Computed values

We ran DFT-PBEsol on cubic Ni7Si (Fm-3m, #225) (uniaxially strained by +2.4% along [111]) and found that its lattice parameter a is 6.954 angstrom, its theoretical density is 8.676 g/cm3, its ⟨dNN⟩ is 2.434 angstrom, its smallest first-neighbour distance of nickel is 2.434 angstrom, its largest Ni–ligand distance in the first coordination shell is 2.483 angstrom and its ⟨ε⊥⟩ is -0.566 %. When tetragonal Ti2NbMo5 (P4_2/mmc, #131) is calculated with PET-OMAD-S (machine-learned potential), the Hill-averaged shear modulus GH is 46.16 GPa, the polycrystalline Young's modulus (Hill) is 128.4 GPa, the maximum phonon frequency at Γ (simulation cell) is 285.1 cm⁻¹, the ΔE relative to the I4/mmm configuration is 1.891 meV/atom, the Hill-averaged Poisson ratio is 0.390 and the isotropic aggregate VP is 5.358 km/s. When monoclinic stannic oxide (C2/m, #12) is calculated with hybrid DFT (HSE06), the calculated VBM–CBM gap is 3.17 eV. In the lab, SnO2 (tetragonal) shows a band gap of 3.6 eV (bulk value). When trigonal Ti2CoPd2Si4 (P-3m1, #164) (uniaxially strained by +1.6% along [11-20]) is calculated with LDA (VWN), the electronic DOS in a window of about ±0.2 eV centered on the Fermi energy is 0.597 states/eV per atom. We ran DFT (LDA) on hexagonal Cu2Ge (P-62m, #189) and found that its calculated VBM–CBM gap is 0.00 eV. We ran TASK on GaAl3P3As (R3m) and found that its electron band mass is 0.35 mₑ. When NaPbRhH6 (F-43m) is calculated with DFT (r2SCAN), the calculated lowest direct bandgap is 2.140 eV. When Cr7Ge (Pm-3) is calculated with PET-OMat-S (machine-learned potential), the lowest optical phonon frequency at Γ (imaginary shown as negative) is 152.2 cm⁻¹. When trigonal Sr3Mg2Ag2As4 (P-3m1, #164) is calculated with r2SCAN+rVV10, the volume per atom is 24.8 A^3/atom. We ran rVV10 on C2Cl16Si6 (P-1) (at 1.5 GPa) (remark: without LO-TO splitting) and found that its highest Γ-point phonon frequency is 839 cm⁻¹. We ran DFT-PBEsol on h-zirconium ruthenium phosphide (P-62m, #189) (-0.5% biaxial strain parallel to (11-20)) and found that its volume per atom is 14.8 A^3/atom. We ran PBEsol+SOC on rhombohedral FeCu2Au (R-3m, #166) (fixed FePd2Au cell) and found that its electronic DOS in a window of about ±0.2 eV centered on the Fermi energy is 0.690 states/eV per atom, its largest on-site spin moment is 2.832 μB and its magnitude of the largest atomic orbital magnetic moment is 0.086 μB. We ran WC on monoclinic Au6In2Ag (C2/m, #12) and found that its formation energy per atom is -0.11 eV/atom. We ran MGGAC on rhombohedral ordered Ca2PBr0.5I0.5 (R-3m, #166) and found that its electron band mass is 0.48 mₑ. When WCo2Zn (P4/mmm) is calculated with HSE12, the bulk modulus K is 233 GPa. We ran DFT (r2SCAN) on rhombohedral YSc2Ga2N5 (R3m, #160) and found that its directionally averaged hole effective mass (harmonic mean) is 0.696 mₑ. When tetragonal BaLaTi2N5 (P4/mmm, #123) (uniaxial [001] strain of +1.5%, laterally clamped) is calculated with DFT (LDA), the electronic DOS in a window of about ±0.2 eV centered on the Fermi energy is 0.610 states/eV per atom. We ran DFT-PBEsol on tetragonal ordered InSb0.2As0.8 (I4/mmm, #139) (pressure: 0.5 GPa) and found that its electronic DOS in a window of about ±0.2 eV centered on the Fermi energy is 0.546 states/eV per atom. We ran RPA@PBEsol on hexagonal MnWC2 (P6_3/mmc, #194) (remark: doubtful: it includes the strain energy of another functional's geometry) and found that its formation energy per atom is 0.05 eV/atom. When tetragonal SrY3Mg4 (P4/mmm, #123) is calculated with hybrid DFT (HSE06) (remark: without LO-TO splitting), the highest Γ-point phonon frequency is 213 cm⁻¹. When monoclinic Y4SnSbS2 (P2/m, #10) (-2.4% biaxial strain parallel to (010)) is calculated with MACE-MPA-0 (machine-learned potential), the volume per atom is 24.8 A^3/atom. When rhombohedral Hf5C4Se (R-3m, #166) is calculated with hybrid DFT (HSE06), the calculated VBM–CBM gap is 0.00 eV. When beta-HgS (F-43m) (-1.2% uniaxial strain along [111]) is calculated with sX-LDA, the calculated VBM–CBM gap is 0.19 eV. Experiment gives HgS (F-43m) an optical gap of 0.54 eV (film, absorption edge from transmission and reflection). We ran DFT (r2SCAN) on orthorhombic ordered In0.25Al0.75As0.25Sb0.75 (Pmm2, #25) and found that its volume per atom is 29.0 A^3/atom. We ran hybrid DFT (HSE06) on monoclinic Ti5Co2 (C2/c, #15) (uniaxially strained by -2% along [010]) (remark: doubtful: the average over energy may be far from the value at the Fermi level itself, and can even change the other way) and found that its electronic DOS in a window of about ±0.4 eV centered on the Fermi energy is 0.456 states/eV per atom. When trigonal Mg3Zn3S2Se4 (P3m1, #156) (pressure: 1 GPa) is calculated with DFT (r2SCAN), the directionally averaged hole effective mass (harmonic mean) is 0.467 mₑ. When tetragonal ordered Lu2Sn0.5Si0.5S (I-4m2, #119) (fixed Y4SnSiS2 cell) is calculated with hybrid DFT (HSE06), the electronic DOS in a window of about ±0.2 eV centered on the Fermi energy is 0.095 states/eV per atom. When tetragonal Sc4CoCu3 (P4/mmm, #123) is calculated with DFT (LDA), the lowest optical phonon frequency at Γ (imaginary shown as negative) is 72.33 cm⁻¹. We ran r2SCAN-L on tetragonal Sn2Cd3SeTe4 (I4mm, #107) (remark: doubtful: it includes the strain energy of another functional's geometry) and found that its formation energy per atom is -0.37 eV/atom. We ran DFT (r2SCAN) on In3GaBAs5 (R3m) and found that its formation energy per atom is -0.13 eV/atom. When cubic Ba2CrNbO6 (Fm-3m, #225) (uniaxially strained by -1.6% along [111]) is calculated with r2SCAN+rVV10 (remark: not the ground state), the net spin moment is 0.30 μ_B/atom. We ran DFT (LDA) on tetragonal NbRuIr2 (P4/mmm, #123) (remark: doubtful: it includes the strain energy of another functional's geometry) and found that its formation energy per atom is -0.48 eV/atom.